First-principles data

We ran SG4 on Ca₂InNi (P4/mmm, no. 123) and found that its DOS within ~0.4 eV of EF is 0.652 states/eV per atom.

We ran CHGNet 0.3.0 (machine-learned potential) on CNi₃Zn (Pm-3m, no. 221) (ε_biax = +0.8% in the (001) plane) and found that its E(ε) − E(0) is 1.326 meV atom⁻¹ and its mean in-plane stress (negative in compression) is 2.367 GPa.

When Cs2LiAlCl6 (Fm-3m) (at 1 GPa) is calculated with WC, the average volume per atom is 24.0 Å³/atom.

When BaO₃Sb (R-3, no. 148) is calculated with HSE06, the average volume per atom is 15.2 Å³/atom.

When HfZrTiS6 (P312) is calculated with LDA (remark: doubtful: it includes the strain energy of another functional's geometry), the E_f is -1.59 eV/atom.

We ran r2SCAN on BaCa4Bi2O2 (Pmm2) and found that its electron band mass is 0.18 m_0.

When 2H-tin(IV) sulfide (P-3m1, no. 164) is calculated with r2SCAN+D3(BJ) (remark: doubtful: two programs disagree under rVV10), the isotropic average of the lattice thermal conductivity tensor at 300 K is 11.41 W/mK, the phonon thermal conductivity perpendicular to the c-axis at 300 K is 16.10 W/mK, the lattice contribution to the c-axis thermal conductivity at 300 K is 2.026 W/mK and the average lattice thermal conductivity of the isotopically pure crystal at 300 K is 11.66 W/mK. Experiment gives SnS2 (P-3m1) a thermal conductivity of 3.45 W/(m K) (nanostructure, 16 nm, in the basal plane, 295 K, microfabricated thermoelectric measurement platform).

We ran r2SCAN+D3(BJ) on PSYZn (R-3m, no. 166) and found that its E_f is -1.41 eV/atom.

When Cl₃Fr₂I₂Na₃ (Cm, no. 8) is calculated with PBEsol (remark: doubtful), the hole effective mass mh* harmonically averaged over directions is 1.498 m_0.

When Sr2NiCuP2 (P-6m2) is calculated with SevenNet-l3i5 (machine-learned potential), the average volume per atom is 20.5 Å³/atom.

We ran PET-MAD-S 1.6 (machine-learned potential) on Ti3Mo2Pd (P4/mmm) and found that its average volume per atom is 15.7 Å³/atom.

When Cl₆Ge₂Pb (C2/m, no. 12) is calculated with PBEsol (remark: without LO-TO splitting), the highest optical phonon frequency at Γ is 315 cm-1.

We ran TM on SbSc₂Se (P4/mmm, no. 123) and found that its DOS within ~0.2 eV of EF is 0.449 states/eV per atom and its mean magnitude of the group velocity on the Fermi surface is 5.589 10⁵ m/s.

When CdSe₄TeZn₄ (Imm2, no. 44) (under 0.5 GPa) is calculated with MACE-MPA-0+D3(BJ) (machine-learned potential), the average volume per atom is 24.8 Å³/atom.

When anti-CdI2-type Ti2O (P-3m1) is calculated with HSE12s, the DOS within ~0.2 eV of EF is 0.253 states/eV per atom and the mean magnitude of the group velocity on the Fermi surface is 5.320 10⁵ m/s.

When Mg₂S₄Zr (C2/m, no. 12) is calculated with LDA (remark: doubtful), the electron band mass is 0.63 m_0.

When Mg₂N₂Zn (I4/mmm, no. 139) (ε_biax = -1.2% in the (100) plane) is calculated with r2SCAN, the c is 12.01 angstrom, the mass per unit volume is 4.067 g cm⁻³, the ⟨dNN⟩ is 1.939 angstrom, the minimum distance from N to its nearest neighbors is 1.819 angstrom, the maximum first-shell bond length around nitrogen is 1.819 angstrom and the strain along the (100) plane normal is 0.314 %.

When As₂BaMnOTi (Pmmm, no. 47) is calculated with BEEF-vdW, the calculated energy gap is 0.00 eV.

We ran PET-MAD-S 1.6 (machine-learned potential) on B2SbAs (P-4m2) and found that its mixing energy relative to BAs and BSb in the F-43m structure is 54.81 meV atom⁻¹.

When Pb2Sn2Se2STe (Pmmm) is calculated with r2SCAN, the mass per unit volume is 6.952 g cm⁻³, the ⟨dNN⟩ is 3.015 angstrom, the unit-cell edge length a is 4.325 angstrom, the b lattice parameter is 6.192 angstrom, the c is 8.647 angstrom and the mean bond length at the Se site for 6-fold coordination is 3.072 angstrom.

When ZrVSn (I4/mmm) is calculated with PBEsol, the DOS within ~0.2 eV of EF is 0.638 states/eV per atom, the VRH shear modulus G is 49.79 GPa, the VRH Young's modulus is 132.9 GPa, the second-order elastic constant C11 is 152.0 GPa, the second-order elastic constant C12 is 128.0 GPa and the second-order elastic constant C13 is 109.5 GPa.

We ran HSE06+D3(BJ) on GaTe (Fmm2) (remark: doubtful: it includes the strain energy of another functional's geometry) and found that its E_f is -0.38 eV/atom. Experimentally, GaTe (C2/m) has a formation enthalpy of -78.8 kJ/mol (298 K, calorimetry).

We ran PBEsol on SmIr2Sn2 (I4/mmm) and found that its average volume per atom is 21.3 Å³/atom.

We ran BEEF-vdW on Al₆As₅Sb (Cm, no. 8) and found that its average volume per atom is 25.6 Å³/atom.

When In₃Rh₂ (P-3m1, no. 164) (-0.8% [0001] uniaxial strain) is calculated with HISS, the DOS within ~0.2 eV of EF is 0.499 states/eV per atom, the E(ε) − E(0) is 0.813 meV atom⁻¹ and the longitudinal stress in uniaxial tension (+) or compression (−) is -1.492 GPa.

We ran r2SCAN on GeO₈SiSn₂ (Imm2, no. 44) and found that its E_f is -2.01 eV/atom.

We ran LDA (VWN) on NaMoTl2F6 (Fm-3m) and found that its largest atomic spin magnetic moment is 1.937 Bohr magnetons.

We ran HSE06 on YRhC2 (C2) and found that its average volume per atom is 13.2 Å³/atom.

We ran r2SCAN on Cu₂HfTi₃ (P4/mmm, no. 123) and found that its bulk resistivity × MFP, directional mean is 13.19 10⁻¹⁶ Ω m², its basal-plane resistivity scaling figure of merit (ρ0λ) is 10.77 10⁻¹⁶ Ω m² and its c-axis resistivity–mean free path product is 23.94 10⁻¹⁶ Ω m².

When AlBi₂Ga₃P₂ (C2, no. 5) is calculated with r2SCAN, the average volume per atom is 25.4 Å³/atom.

When Cu₃Hg₂Zn (P-3m1, no. 164) is calculated with r2SCAN, the average volume per atom is 15.0 Å³/atom.

When ScCuSnS3 (Ama2) is calculated with PBEsol, the E_f is -1.06 eV/atom.